DFT results

PBEsol gives intermetallic ReFe in C2/m, No. 12 a ρ of 16.32 g/cc, an average nearest-neighbor distance of 2.530 Å, a unit-cell edge length a of 9.387 Å, a b-axis lattice constant of 2.625 Å, a length of lattice vector c of 4.477 Å and a cell angle beta (conventional cell) of 116.8 °. rev-vdW-DF2 gives Pd5SnTe2 in I4/mmm a cell volume per atom of 19.8 Å^3/atom. PBEsol predicts that niobium molybdenum oxide (NbMoO₅) in Amm2, No. 38 (external pressure of 2 GPa) has a magnetic moment of 0.08 μB per atom. r²SCAN gives cobalt silicide (Co₃Si) in P6₃/mmc, No. 194 (+3% strain applied along the [1-100] axis) an average transverse strain of -0.729 %. MACE-MPA-0 (machine-learned potential) gives Y2ZrP3 in P-3m1 a lowest Γ-point phonon frequency excluding acoustic modes (imaginary reported as negative) of 109.3 cm⁻¹. PBEsol predicts that palladium platinum boride (PdPtB) in Pmn2₁, No. 31 has a cell volume per atom of 12.7 Å^3/atom. PBEsol predicts that MgCo2AsP in Fmm2 (Fmm2 order) has a cell volume per atom of 13.6 Å^3/atom. PET-MAD-S 1.6 (machine-learned potential) gives BaGeBr₆ in Fm-3m, No. 225 a Hill shear modulus of 4.03 GPa, a VRH-averaged elastic modulus E of 11.31 GPa, a single-crystal elastic constant C11 of 41.63 GPa, a single-crystal elastic constant C12 of 8.53 GPa, a single-crystal elastic constant C44 of 0.65 GPa and a polycrystalline Poisson's ratio ν (Hill average) of 0.404. PBEsol predicts that SrAg₂SiTe₃Se in P1, No. 1 has a formation energy from the elements of -0.50 eV atom⁻¹. PET-OMat-S (machine-learned potential) predicts that intermetallic CoPtNi₂Ag₄ in I4mm, No. 107 has a bulk modulus of 128 GPa. HSE06 gives Sn₃Si₃C₄Ge₂ in P3m1, No. 156 (remark: doubtful: it includes the strain energy of another functional's geometry) a formation energy from the elements of 0.53 eV atom⁻¹. PBEsol gives intermetallic MnFe₅Ni₂ in Pmmm, No. 47 an electronic DOS in a window of about ±0.2 eV centered on the Fermi energy of 1.093 states/eV per atom, a degree of spin polarisation around EF of -29.14 % and a largest local magnetic moment (spin contribution) of 2.869 μB. PET-MAD-S 1.6 (machine-learned potential) gives lanthanum gold zinc silicide (LaAuZn₂Si) in Imm2, No. 44 (-2.4% strain applied along the [100] axis) an elastic strain energy of 3.216 meV/atom and a tension-positive uniaxial stress of -2.252 GPa. HSE06 gives lutetium sulfide (LuS₂) in P2₁/c, No. 14 (remark: doubtful: it includes the strain energy of another functional's geometry) a formation energy from the elements of -1.77 eV atom⁻¹. MACE-MPA-0 (machine-learned potential) gives intermetallic Ni₂AuIn in F-43m, No. 216 (remark: without LO-TO splitting) a highest-frequency Γ mode without LO–TO splitting of 165 cm⁻¹. LDA predicts that Pt2Re2Se5Te3 in P3m1 has a magnetic moment of 0.00 μB per atom. PBEsol predicts that Ca2HfTiO6 in I4/m (at 1.5 GPa) (remark: doubtful) has a hole effective mass mh* harmonically averaged over directions of 0.706 m_e. HSE06+D3(BJ) predicts that CI₂OS in P2₁/c, No. 14 has a cell volume per atom of 27.5 Å^3/atom. r²SCAN gives intermetallic CaPt₂AlSn in P4/nmm, No. 129 (+2% strain applied along the [110] axis) an average transverse strain of -0.833 %. HSE06 predicts that gadolinium manganese iridium arsenide (Gd₂MnIr₄As₃) in P-4m2, No. 115 has a magnetic moment of 1.83 μB per atom. AM05 gives Ca₂AsI in P3m1, No. 156 a cell volume per atom of 33.8 Å^3/atom. As measured, Ca2AsI (R-3m) has a volume of 31.10 Å³/atom (diffraction). PBEsol predicts that intermetallic La₃LuCo₄Sn₂ in Amm2, No. 38 has a d_max from Sn to its first coordination shell of 3.359 Å. r2SCAN+SOC gives EuCuSBr in P4/nmm, No. 129 an electronic DOS in a window of about ±0.2 eV centered on the Fermi energy of 1.348 states/eV per atom, a largest local magnetic moment (spin contribution) of 6.513 μB and a maximum absolute local orbital moment of 0.198 μB. PBEsol gives SrBi2O6 in P-31m (at 2.5 GPa) a cell volume per atom of 15.5 Å^3/atom. As measured, SrBi2O6 (P-31m) at ambient pressure has a volume of 15.77 Å³/atom (diffraction).